First-principles data

Crystal & Symmetry & Case & Functional & Remark & Result & experiment \\
\hline
HgKRbO2 & I4mm, #107 & - & revTPSS & doubtful: it includes the strain energy of another functional's geometry & formation energy -1.01 eV per atom & - \\
Ti5TaC3 & P31m, #157 & - & PET-OMAD-S (machine-learned potential) & without LO-TO splitting & highest zone-center phonon frequency 681 cm⁻¹ & - \\
CuVZr & Imma, #74 & - & GGA-PBEsol & - & bulk modulus 146 GPa & - \\
Cd2Ge2P3As & C2 & - & r²SCAN & - & hole mass (harmonic mean over directions) 0.157 m_e & - \\
calcite CaCO3 & - & - & Hartree-Fock & - & calculated smallest direct gap 16.45 eV & - \\
Cr3Ge & Pm-3n & - & DFT-LDA & - & formation energy -0.18 eV per atom & - \\
Cu5Ir & R32, #155 & - & r²SCAN & - & density 11.69 g/cm³; mean distance to the nearest neighbour 2.569 Å; lattice constant a 4.451 Å; lattice constant c 12.67 Å; mean distance from the Ir site to its 12 nearest neighbours 2.575 Å & - \\
ScOBr & P4/nmm, #129 & - & PET-MAD-S 1.6 (machine-learned potential) & - & volume 18.8 Å³ per atom & ScOBr (Pmmn): volume 20.36 Å³/atom (293 K, diffraction) \\
TaBa2ScO6 & Amm2, #38 & on the lattice of ScPb2TaO6 & HSE & - & calculated smallest direct gap 3.019 eV & unstrained TaBa2ScO6 (Fm-3m): band gap 4.66 eV (powder, diffuse reflectance) \\
MnAlPb & I4mm & - & GGA-PBEsol & - & net magnetic moment 1.02 μB per atom & - \\
InPtRhHf & I-4m2, #119 & - & PET-OMat-S (machine-learned potential) & - & volume 17.4 Å³ per atom & - \\
Ca2ThS4 & Cmmm & -3% uniaxial strain along [001] & WC & - & calculated band gap 2.23 eV & - \\